Simulation summary

HSE06 hybrid DFT predicts that the (1 1 0) surface plane of HfNbTi3C5 (space group I4mm) (4.4 Å film) has a calculated energy band gap of 0.0 eV.
HSE12 gives SrMgAu5 (space group I-4m2) a calculated energy band gap of 0.0 eV.
HSE06 hybrid DFT predicts that the (0 1 0) surface plane of Ta3MoAs3P (space group Cm) (6.7 Å film) has a calculated energy band gap of 0.0 eV.
HSE03 gives the (1 0 0) surface plane of FePtCu2 (space group I-4m2) (7.4 Å film) a calculated energy band gap of 0.0 eV.
HSE06 hybrid DFT gives the (0 1 0) surface plane of Cd3ZnSe3Te (space group Cm) (4.3 Å film) a calculated energy band gap of 3.1 eV.
HSE06 hybrid DFT gives CaMg6Zn6 (space group P6/mmm) a calculated energy band gap of 0.0 eV.
DFT-LDA predicts that the (1 1 0) surface plane of NbV5W4 (space group P4/mmm) (8.6 Å film) has a calculated energy band gap of 0.0 eV.
HSE06 hybrid DFT predicts that the (10-11) surface of PdAu2 (space group R-3m) (3.7 Å film) has a calculated energy band gap of 0.0 eV.
HSE06 hybrid DFT gives the (0 1 0) surface plane of Y2Cu2Ga (space group C2/c) (8.1 Å film) a calculated energy band gap of 0.0 eV.
r2SCAN meta-GGA gives the (0 0 1) surface plane of SrBiAs (space group Cmcm) (6.5 Å film) a calculated energy band gap of 0.0 eV.
GW (G₀W₀@r2SCAN) gives Sn3SiO8 (space group P2/m) a calculated energy band gap of 3.7 eV.
HISS gives the (10-10) surface plane of YPd2Si (space group P63/mmc) (7.3 Å film) a calculated energy band gap of 0.0 eV.
HISS gives the (110) surface of ZrTi2C3 (space group I4/mmm) (4.4 Å film) a calculated energy band gap of 0.0 eV.
PBEsol+DMFT predicts that MgHfRhGa (space group F-43m) has a calculated energy band gap of 0.0 eV.
AM05 gives the (10-11) surface of KRuO3 (space group R-3m) (4.5 Å film) a calculated energy band gap of 0.0 eV.
PBEsol+DMFT predicts that the (110) surface of Hf4VN4 (space group I4/m) (4.9 Å film) has a calculated energy band gap of 0.0 eV.
HSE06 hybrid DFT predicts that the (110) surface of Hf3Zn2 (space group P4/mmm) (6.8 Å film) has a calculated energy band gap of 0.0 eV.
HSE06 hybrid DFT gives the (0 0 1) surface plane of AuAl8 (space group I4/mmm) (4.0 Å film) a calculated energy band gap of 0.0 eV.
DFT-LDA gives the (1 1 0) surface plane of FeCoAl2 (space group Fm-3m) (10.0 Å film) a calculated energy band gap of 0.0 eV.
DFT (PBEsol) gives HfTi3Ge2 (space group Fmm2) (remark: doubtful: it relaxed to a cell whose proportions differ from the given one's by over 8%) a calculated energy band gap of 0.0 eV.
DFT (PBEsol) predicts that the (0 1 0) surface plane of ScGaN2 (space group C2/m) (4.6 Å film) (remark: doubtful: the cell's symmetry or starting geometry may have kept it from a lower structure) has a calculated energy band gap of 0.0 eV.
HSE06 hybrid DFT gives a (110)-oriented slab of TiRuIrAl (about 11 Å thick, with Tl for the outermost Al) a calculated energy band gap of 0.0 eV.
HSE06 hybrid DFT gives Sn2GeSi (space group Ama2) a calculated energy band gap of 0.0 eV.
AM05 gives the (1 1 0) surface plane of Ru (space group Fm-3m) (16.0 Å film) a calculated energy band gap of 0.0 eV. As measured, bulk Ru (hexagonal, P63/mmc) has a band gap of 0 eV (a metal, no gap).
HSE06 hybrid DFT predicts that La2Zn2In (space group P4/mbm) has a calculated energy band gap of 0.0 eV.
HSE06 hybrid DFT gives KSrCaBiO5 (space group Imm2) a calculated energy band gap of 2.9 eV.
SCAN+rVV10 gives CoNi5Ga2 (space group I4/mmm) a calculated energy band gap of 0.0 eV.
optB88-vdW predicts that Ba2In3Bi2 (space group C2/m) has a calculated energy band gap of 0.0 eV.
HSE06 hybrid DFT predicts that La2SbO2 (space group I4/mmm) has a calculated energy band gap of 0.0 eV. In experiments on La2SbO2 (anti-ThCr2Si2 type tetragonal, I4/mmm), the band gap is 0.17 eV (film, optical absorption).
r2SCAN+SOC gives the (1 0 0) surface plane of SrPdCuGe2 (space group I-4m2) (6.5 Å film) a calculated energy band gap of 0.0 eV.
HISS gives HfCo4As2 (space group P42/mnm) a calculated energy band gap of 0.0 eV.
HSEsol gives the (1 0 0) surface plane of TaIrZn2 (space group I-4m2) (10.4 Å film) a calculated energy band gap of 0.0 eV.